Simulation summary

Rb3BAs2 (C2/c) / DFT (LDA) / V/N 32 Å³ per atom; vs experimental value: volume 34.62 Å³/atom (diffraction)